Simulation summary

At the MACE-MPA-0 (machine-learned potential) level, AlGaIn2O6 [R3] (+1.5% strain applied along the [0001] axis) shows an E_strain of 1.908 meV per atom and a uniaxial tensile stress (negative in compression) of 3.666 GPa. According to GGA-PBE, Co2MoTi [Fm-3m] has a crystallographic density Dx of 8.052 g/cm³, a mean nearest-neighbour distance of 2.598 Å, a unit cell dimension a of 5.999 Å and an average nearest-neighbor distance at the 8-coordinate Co site of 2.598 Å. According to HSE06@PBE, AlGa3In2N6 [Cm] has a theoretical VBM–CBM gap of 2.15 eV. According to GGA-PBEsol, B1 lanthanum monoantimonide has an electronic density of states near the Fermi level (within about 0.2 eV) of 0.156 states/eV per atom, a mean Fermi velocity ⟨vF⟩ of 5.184 10⁵ m/s, a GH of 31.06 GPa, a modulus of elasticity (Hill average) of 78.94 GPa, a C11 of 144.1 GPa and a C12 of 13.99 GPa. At the GGA-PBE level, B2 nickel monosilicide [Pm-3m] shows an atomic volume of 11.4 Å³/atom. Experimentally, NiSi (Pnma) has a volume of 12.09 Å³/atom (diffraction). At the r²SCAN level, Ti3SrBa2O9 [Amm2] (-1.5% strain applied along the [100] axis) shows a unit cell dimension a of 3.896 Å, a length of lattice vector b of 17.02 Å, a unit-cell edge length c of 5.701 Å, a crystallographic density Dx of 5.710 g/cm³, a mean nearest-neighbour distance of 2.064 Å and a d_min(Sr–first shell) of 2.690 Å. At the r²SCAN level, PdPtSi2 [P2_1/m] shows a heat of formation of -0.62 eV atom⁻¹. At the GGA-PBE level, Be2Cd2Se3Te [Pmm2] (remark: without LO-TO splitting) shows a top zone-centre optical mode of 471 cm-1. At the PBE+D3 level, Ga4Te3Se [P3m1] shows an effective mass of electrons of 0.11 m0. At the rigid-ion Morse (force field) level, zirconium(IV) oxide [P4_2/nmc] (-0.8% strain applied along the [100] axis) shows an atomic volume of 11.0 Å³/atom. In the lab, unstrained ZrO2 (P42/nmc) shows a volume of 11.16 Å³/atom (diffraction). At the SevenNet-0+D3(BJ) (machine-learned potential) level, CH [P-3m1] (+1.5% shear strain between [11-20] and [1-100]) shows an E_strain of 0.652 meV per atom and a shear stress σs of 2.367 GPa. At the DFT-LDA level, ScCsRb2F6 [I4/m] shows an effective mass of electrons of 0.50 m0.